[HSE06+D3] rhombohedral Bi2Se3, +1% strain applied along the [11-20] axis: calculated smallest direct gap = 0.897 eV, energy relative to the unstrained cell = 0.610 meV/atom, uniaxial stress, positive in tension = 0.669 GPa; vs observed: unstrained Bi2Se3 (trigonal layered, R-3m): band gap = 0.2 eV (optical measurement)
[RPA@r²SCAN] Mo3Ir2NiSi3 (P3m1): energy of formation = 0.10 eV/atom
[hybrid DFT (HSE06)] rhombohedral Al5AgSeS7 (#160): density = 3.442 g/cm³, mean distance to the nearest neighbour = 2.349 Å, lattice constant a = 7.190 Å, lattice constant c = 17.65 Å, mean distance from the Al site to its first shell of neighbours = 2.432 Å
[rev-vdW-DF2] monoclinic Sn4Se3SC4N4F4 (#6), +0.75% biaxial strain parallel to (001): calculated band gap = 2.55 eV
[MACE-MPA-0 (machine-learned potential)] rhombohedral Pt3AuSi6 (#166): bulk modulus = 128 GPa
[EV93] hexagonal Co3N, +1.6% biaxial strain parallel to (10-10): calculated band gap = 0.00 eV
[DFT (PBEsol)] monoclinic FeCo2Se4 (#12): volume = 15.3 Å³/atom
[DFT (PBEsol)] tetragonal MnFePtNi (#99), pressure: 3 GPa (remark: not the ground state): net moment = 1.89 μB/atom
[DFT (r2SCAN)] monoclinic ordered Hf0.5Zr0.5SnS4 (#12), +1.2% biaxial strain parallel to (001) (remark: doubtful): hole mass (harmonic mean over directions) = 0.486 m_e
[HSE12] Tl2TeO4 (I4/mmm): mean electron mass = 0.70 m_e
[PBEsol+DMFT] Mn3Sn (Pm-3n) (remark: not the ground state): largest lasting moment of a d shell in the paramagnet = 3.505 μB, largest instantaneous moment of a d shell = 3.656 μB
[r²SCANh] C12H12N2Te2 (P-1), -1.5% uniaxial strain along [001]: calculated smallest direct gap = 2.143 eV
[r²SCANh] Ge6H18F2N2Pd (C2/m): calculated band gap = 3.72 eV
[PET-OMat-S (machine-learned potential)] Co3Ga2Al2 (R-3m): lowest optical phonon at the zone centre (negative if imaginary) = 116.5 cm⁻¹
[PET-OMat-S (machine-learned potential)] CdHg3STe3 (Amm2): lowest optical phonon at the zone centre (negative if imaginary) = 15.58 cm⁻¹
[DFT (r2SCAN)] Zr6AlSnC2 (Fm-3m), on the lattice of Ti6AlSnC2: mean distance to the nearest neighbour = 2.273 Å, mean distance from the Zr site to its 2 nearest neighbours = 2.099 Å